Simulation summary

Zr2AuAg (I4/mmm) | PET-OMat-S (machine-learned potential) | formation energy -0.28 eV atom⁻¹
Sn2GeSi (I2_12_12_1, No. 24) | DFT-r2SCAN | volume per atom 27.7 Å^3/atom
La2LuScO6 (P2_1/c, No. 14) | DFT-r2SCAN | formation energy -3.81 eV atom⁻¹
MoP2 (C2/m, No. 12), -3% biaxial strain in the (001) plane | WC | calculated bandgap energy 0.00 eV; vs measured: unstrained MoP2 (orthorhombic Cmc21): band gap 0 eV (metallic, no gap)
Pb2Sn2SeTe3 (R3m, No. 160), +0.5% biaxial strain in the (0001) plane | PBEsol0 (remark: doubtful: the cells may differ in a second way, such as a distortion that only some of them made, so their differences needn't come from the stated change) | calculated lowest direct bandgap 0.961 eV
Al8As7N (F-43m, No. 216) | r2SCAN+rVV10 (remark: doubtful: it includes the strain energy of another functional's geometry) | alloy formation enthalpy from the F-43m parent compounds AlAs and AlN 162.0 meV atom⁻¹
AlAs, -0.75% biaxial strain in the (110) plane | DFT-HSE06 | calculated bandgap energy 2.01 eV; vs measured: unstrained AlAs (zincblende, F-43m): band gap 2.15 eV (298 K)
CsAgPo (P4/nmm), +1% biaxial strain in the (001) plane | PET-MAD-S 1.6 (machine-learned potential) | volume per atom 38.4 Å^3/atom
TaC (P-62m, No. 189) | r2SCAN+D3(BJ) | formation energy -0.23 eV atom⁻¹; vs measured: TaC (Fm-3m): formation enthalpy -146.5 kJ/mol (298 K)
CaTaGe (P4/nmm) | PET-OMAD-S (machine-learned potential) | G_Hill 37.86 GPa | Young's modulus E in the Hill approximation 96.59 GPa | elastic tensor component C11 121.5 GPa | elastic tensor component C12 92.63 GPa | elastic tensor component C13 34.21 GPa | elastic tensor component C33 102.2 GPa
Ta3Mo (P4/nmm) | DFT-PBEsol | phonon-limited basal-plane resistivity at 300 K 11.30 μΩ-cm | c-axis electron-phonon resistivity at 300 K 18.05 μΩ-cm | electron-phonon coupling parameter 0.708 | 300 K electron mean free path 5.385 nm
Ta10VCr (C2/m, No. 12) | DFT-HSE06 | calculated bandgap energy 0.00 eV
Cd3Mg2S5 (I-4m2, No. 119) | DFT-PBEsol | volume per atom 23.8 Å^3/atom
In2GaAsSb2 (P-4m2, No. 115) | vdW-DF3-opt2 | volume per atom 31.1 Å^3/atom
Sn2PbSiO8 (Cmm2, No. 35) | r2SCAN-L | hole effective mass (harmonic mean over directions) 1.717 m_e
Li5Br4F (R-3m, No. 166) | DFT-PBEsol | hole effective mass (harmonic mean over directions) 1.056 m_e